DFT results

formula & symmetry & case & functional & remark & result & expt. \\
\hline
Al$_{2}$O$_{2}$Se & I4/mmm & - & LDA & doubtful: the cell is unstable against strain in DFT & elastic constant C$_{11}$ 252.1 GPa; elastic constant C$_{12}$ 162.6 GPa; elastic constant C$_{13}$ 40.74 GPa; elastic constant C$_{33}$ 199.9 GPa; elastic constant C$_{44}$ -33.21 GPa & - \\
ZnAl2SiO6 & P-3m1 & at 4.5 GPa & r²SCAN+D4 & - & calculated minimum vertical band gap 1.281 eV & - \\
MnTaF$_{7}$ & P2$_{1}$/m & - & PBE+U & - & total magnetic moment per atom 0.56 μB per atom & - \\
wurtzite cadmium selenide & P6$_{3}$mc & - & PET-OMat-S (machine-learned potential) & - & frequency of the lowest Γ-point optical mode (negative values denote imaginary frequencies) 37.09 cm⁻¹ & - \\
In$_{7}$P$_{5}$As$_{2}$ & R3m & +1% equibiaxial strain in (0001) & PBE & - & ε$_{⊥}$ (normal to the (0001) plane) -0.544 % & - \\
antiperovskite Ca$_{3}$SnO & Pm$\bar{3}$m & - & r²SCAN+rVV10 & - & mean atomic volume 22.3 Å³ per atom & volume 22.59 Å³/atom (diffraction) \\
BaMnSb$_{2}$ & I4/mmm & at a pressure of 2 GPa & SevenNet-0 (machine-learned potential) & - & mean atomic volume 29.5 Å³ per atom & BaMnSb2 (I4/mmm) at ambient pressure: volume 31.22 Å³/atom (diffraction) \\
TiAlN$_{2}$ & P$\bar{4}$m2 & - & PBE & - & cell parameter a 3.194 angstrom; cell length c 4.518 angstrom; crystal density 3.705 g/cc; mean distance to the closest neighbouring atom 1.943 angstrom & - \\
HgZn2S2Se & P3m1 & - & PET-OMat-S (machine-learned potential) & - & frequency of the lowest Γ-point optical mode (negative values denote imaginary frequencies) 34.11 cm⁻¹ & - \\
ZrVF$_{6}$ & I4/mmm & - & BLYP & - & total magnetic moment per atom 0.00 μB per atom & - \\
Pb$_{3}$HfNb$_{2}$O$_{9}$ & Cmmm & +1% uniaxial deformation along [010] & PBE & - & cell parameter a 5.776 angstrom; b-axis lattice constant 17.60 angstrom; cell length c 4.099 angstrom; crystal density 9.003 g/cc; mean distance to the closest neighbouring atom 2.209 angstrom; shortest bond length from Nb to its first coordination sphere 2.023 angstrom & - \\
WHfV$_{2}$O$_{8}$ & Cmmm & - & LDA & - & total magnetic moment per atom 0.28 μB per atom & - \\
CsNaGe$_{2}$Br$_{6}$ & Pm & - & PBEsol & - & effective mass of electrons 0.46 m0 & - \\
Hg$_{3}$Cd$_{3}$STe$_{5}$ & Pmmm & - & PBE & - & formation energy -0.16 eV per atom & - \\
Zr2Al3C4 & P63/mmc & -2% biaxial strain in the (11-20) plane & PBE & - & cell parameter a 3.317 angstrom; cell length c 21.84 angstrom; crystal density 4.894 g/cc; mean distance to the closest neighbouring atom 2.086 angstrom; shortest bond length from Zr to its first coordination sphere 2.303 angstrom; distance from zirconium to the furthest atom in its first coordination sphere 2.480 angstrom & Zr2Al3C4 (P63/mmc): a = 3.34 Å (film, in-plane X-ray diffraction); unstrained Zr2Al3C4 (P63mc): density 4.73 g/cm³ (ceramic) \\
KTiS2 & R-3m & -1.5% biaxial strain in the (11-20) plane & PBE & - & DOS within ~0.2 eV of E$_{F}$ 0.451 states/eV per atom; mean Fermi speed 2.015 10⁵ m/s; electron spin polarization in an energy window around E$_{F}$ 55.65 %; highest spin moment of any atom 0.750 μB; elastic strain energy 4.029 meV atom⁻¹; direction-averaged in-plane stress σ$_{ip}$ (positive for tension) -1.908 GPa & - \\
Li$_{4}$CoF$_{7}$ & F$\bar{4}$3m & - & PBE & doubtful: the cell is unstable against strain in DFT & elastic constant C$_{11}$ 32.17 GPa; elastic constant C$_{12}$ 66.75 GPa; elastic constant C$_{44}$ 25.70 GPa & - \\
HgGa2S4 & P1 & - & HSE06 & doubtful: it includes the strain energy of another functional's geometry & ΔE relative to the I$\bar{4}$ configuration 47.89 meV atom⁻¹ & - \\
MnFe$_{2}$ & P$\bar{3}$m1 & -4.5% equibiaxial strain in (0001) & PET-OMat-S (machine-learned potential) & - & elastic strain energy 31.38 meV atom⁻¹; direction-averaged in-plane stress σ$_{ip}$ (positive for tension) -18.12 GPa & - \\
C$_{7}$Si$_{5}$ & C2 & - & PBE & - & DOS within ~0.4 eV of E$_{F}$ 0.044 states/eV per atom & - \\
HgMg$_{5}$Se$_{2}$Te$_{4}$ & P3m1 & - & PET-OMat-S (machine-learned potential) & - & bulk modulus 37 GPa & - \\
Ag5In3Sb4 & Pmm2 & - & PET-OMat-S (machine-learned potential) & - & formation energy 0.07 eV per atom & - \\
LiZn & P4/mmm & - & PBEsol & - & crystal density 4.263 g/cc; mean distance to the closest neighbouring atom 2.636 angstrom & - \\
zirconium nitride (ZrN) & P6$_{3}$/mmc & +1% uniaxial deformation along [0001] & SevenNet-0 (machine-learned potential) & - & mean atomic volume 12.7 Å³ per atom & unstrained ZrN (Fm-3m): volume 11.99 Å³/atom (diffraction) \\
L10 iron palladium & - & - & LDA & - & mean atomic volume 12.7 Å³ per atom & - \\
TiSO$_{5}$ & Pnma & - & HSEsol & - & calculated minimum vertical band gap 3.584 eV & - \\
TaRuCN & P3m1 & - & WC & doubtful: it includes the strain energy of another functional's geometry & formation energy -0.28 eV per atom & - \\
MgGeO2 & P4mm & at 1.5 GPa & LDA & - & m$_{h}$* (harmonic average over directions) 1.149 m0 & - \\
Ti3Ni3GeSi2 & P-6 & - & BLYP & doubtful: it includes the strain energy of another functional's geometry & formation energy -0.59 eV per atom & - \\
ordered W$_{0.5}$Mo$_{0.5}$N & Imm2 & -1% uniaxial deformation along [100] & PBE & - & DOS within ~0.2 eV of E$_{F}$ 0.533 states/eV per atom; mean Fermi speed 5.789 10⁵ m/s; elastic strain energy 1.813 meV atom⁻¹; uniaxial tensile stress (negative in compression) -5.394 GPa & - \\
PbCdS$_{2}$ & P4/mmm & - & r2SCAN & - & DOS within ~0.2 eV of E$_{F}$ 0.097 states/eV per atom & - \\
In5P2AsN2 & Cm & - & PET-OMAD-S (machine-learned potential) & without LO-TO splitting & ω$_{max}$(Γ) 524 cm⁻¹ & - \\